Calculated properties

## MgCd2ZnO4 (Imma)
HSE06 hybrid DFT results
average volume per atom: 11 A^3/atom

## Y6P5 (C2/m)
r2SCAN meta-GGA results
average volume per atom: 25 A^3/atom

## LaPtCd (Cmcm)
r2SCAN meta-GGA results
average volume per atom: 25 A^3/atom

## Ta2LaO6 (C2/m)
r2SCAN meta-GGA results
average volume per atom: 14 A^3/atom

## monazite-type calcium sulfate
r2SCAN meta-GGA results
average volume per atom: 12 A^3/atom
experiment: CaSO4 (Cmcm): volume 12.63 Å³/atom (diffraction)

## Al3Ni2La (Cmcm)
r2SCAN meta-GGA results
average volume per atom: 17 A^3/atom
experiment: volume 17.06 Å³/atom (diffraction)

## In3IrSc4 (P4/mmm)
r2SCAN+rVV10 results
average volume per atom: 21 A^3/atom

## KPt2Se3 (R-3m)
r2SCAN meta-GGA results
average volume per atom: 26 A^3/atom

## Fe5Ga3 (Cmmm)
revTPSS results
average volume per atom: 12 A^3/atom

## bixbyite indium oxide (Ia-3)
r2SCAN meta-GGA results
average volume per atom: 13 A^3/atom
experiment: volume 12.94 Å³/atom (diffraction)

## Nb2Se2S (P21/m)
r2SCAN meta-GGA results
average volume per atom: 20 A^3/atom

## Al2SeS2 (I41md)
r2SCAN+rVV10 results
average volume per atom: 24 A^3/atom

## IrCo7 (P-6m2)
r2SCAN meta-GGA results
average volume per atom: 11 A^3/atom

## AlLaBaO4 (P212121)
HSE06 hybrid DFT results
average volume per atom: 15 A^3/atom

## TaTiC2 (I41/amd)
r2SCAN meta-GGA results
average volume per atom: 11 A^3/atom

## Sc4Sb3S (Cmmm)
GGA-PBEsol results
average volume per atom: 23 A^3/atom

## SrBi3 (Pm-3m)
r2SCAN meta-GGA results
average volume per atom: 32 A^3/atom

## TlMgY (P63/mmc)
r2SCAN meta-GGA results
average volume per atom: 25 A^3/atom
experiment: TlMgY (P-62m): volume 24.92 Å³/atom (diffraction)

## CrMgRaF7 (P21/c)
r2SCAN+U results
average volume per atom: 13 A^3/atom

## AlHfAu2 (Fm-3m)
r2SCAN meta-GGA results
average volume per atom: 18 A^3/atom

## Cu3SiSe4 (I-42m)
r2SCAN meta-GGA results
average volume per atom: 20 A^3/atom

## Ba3GeO4 (Pmn21)
r2SCAN meta-GGA results
average volume per atom: 20 A^3/atom

## HgTi (P4/mmm)
r2SCAN meta-GGA results
average volume per atom: 19 A^3/atom
experiment: volume 18.29 Å³/atom (diffraction)

## SnCuLi2 (F-43m)
r2SCAN meta-GGA results
average volume per atom: 15 A^3/atom
experiment: volume 15.49 Å³/atom (diffraction)

## TiPb15O17 (Pmm2)
r2SCAN+rVV10 results
average volume per atom: 19 A^3/atom

## Ni4Ti3P4 (Immm)
r2SCAN meta-GGA results
average volume per atom: 12 A^3/atom

## rubidium tetrabromozincate (Rb2ZnBr4) (Pnma)
r2SCAN meta-GGA results
average volume per atom: 36 A^3/atom
experiment: Rb2ZnBr4 (Pna21): volume 35.64 Å³/atom (diffraction)

## cubic WNaO3
r2SCAN meta-GGA results
average volume per atom: 12 A^3/atom
experiment: volume 11.50 Å³/atom (diffraction)

## GaSn2Bi (I-42d)
DFT-LDA results
average volume per atom: 32 A^3/atom

## Li2GeTe3 (Cmc21)
r2SCAN+rVV10 results
average volume per atom: 30 A^3/atom

## tetragonal silver indium selenide
r2SCAN+rVV10 results
average volume per atom: 28 A^3/atom
experiment: volume 27.27 Å³/atom (diffraction)

## AlGd3O (Pm-3m)
r2SCAN+rVV10 results
average volume per atom: 22 A^3/atom